Simulation summary

formula	symmetry	theory	mean atomic volume [Å³ per atom]	measured
monoclinic ZrTaC	P2/m	PET-MAD-S 1.6 (machine-learned potential)	15.4	-
Fe3Co4Ge2	P-3m1	PET-OMat-S (machine-learned potential)	11.7	-
tetragonal TaNbSi2P2	P4mm	DFT-r2SCAN	15.1	-
monoclinic VB	P2_1/m	DFT-r2SCAN	9.0	VB (Cmcm): volume = 9.16 Å³/atom (295 K, diffraction)
cubic Hf4Zr4MoW3Ir4	P-43m	DFT-PBEsol	17.3	-
trigonal RbTlLiMnH6	P3m1	DFT-r2SCAN	13.8	-
orthorhombic Mg2Cd2ZnS5	Imm2	DFT-PBEsol	22.7	-
hexagonal Pd2Ge	P-62m	DFT-HSE06	14.9	-